{"compound": "β-WSi₂", "method": "DFT (r2SCAN)", "incompressibility [GPa]": 238, "measured": "WSi2 (I4/mmm): bulk modulus = 222 GPa"}
{"compound": "CaMgCu4", "space_group": "F-43m", "method": "revTPSS", "net magnetization [μB per atom]": 0.00}
{"compound": "GaGe3N5", "space_group": "P63/mmc", "method": "DFT (r2SCAN)", "formation energy from the elements [eV atom⁻¹]": -0.08}
{"compound": "Bi2SiS5", "space_group": "I4/mmm", "method": "r2SCAN+rVV10", "net magnetization [μB per atom]": 0.00}
{"compound": "RhZn₃As₃", "space_group": "P2₁", "method": "r2SCAN+rVV10", "cell volume per atom [Å^3/atom]": 18.7}
{"compound": "CrHfO₅", "space_group": "P2₁2₁2", "method": "r2SCAN+rVV10", "density ρ [g cm⁻³]": 5.96, "energy relative to the most stable decomposition products [meV/atom]": 17, "cohesive energy [eV atom⁻¹]": 6.14}
{"compound": "TaMoO4", "space_group": "P-421m", "method": "r2SCAN+U", "remark": "not an altermagnet", "maximum spin polarization of the current over all directions [%]": 0.00, "largest altermagnetic band splitting [eV]": 0.00, "mean altermagnetic band splitting [eV]": 0.000}
{"compound": "YHfSnN₃", "space_group": "P2₁/m", "method": "r2SCAN+rVV10", "density ρ [g cm⁻³]": 7.43, "energy relative to the most stable decomposition products [meV/atom]": 78, "cohesive energy [eV atom⁻¹]": 6.19}
{"compound": "Ca₃CuOsO₆", "space_group": "R3̄c", "method": "DFT (r2SCAN)", "formation energy from the elements [eV atom⁻¹]": -2.22}
{"compound": "NiS", "space_group": "P3̄m1", "system": "spin-restricted", "method": "r2SCAN+rVV10", "cell volume per atom [Å^3/atom]": 16.0, "measured": "NiS (R3m): volume = 14.02 Å³/atom (diffraction)"}
{"compound": "BiMnO(BO3)", "space_group": "Pnma", "system": "(201) surface", "method": "r2SCAN+U", "E_surf [J/m2]": 0.70}
{"compound": "Ag₂HfSiO₅", "space_group": "P2₁/c", "method": "DFT (r2SCAN)", "net magnetization [μB per atom]": 0.00}
{"compound": "In2Hf2(Se2)(P2Se6)Se4", "space_group": "P-1", "method": "r2SCAN+rVV10", "computed smallest valence-to-conduction band separation at the same k-point [eV]": 0.98}
{"compound": "CaAgF₄", "space_group": "I4/mcm", "method": "hybrid DFT (HSE06)", "cell volume per atom [Å^3/atom]": 13.9}
{"compound": "LiCo3C", "space_group": "Pm-3m", "method": "DFT (r2SCAN)", "net magnetization [μB per atom]": 0.91}
{"compound": "K₅TiVOF₁₂", "space_group": "Cm", "method": "DFT (r2SCAN)", "cell volume per atom [Å^3/atom]": 16.8}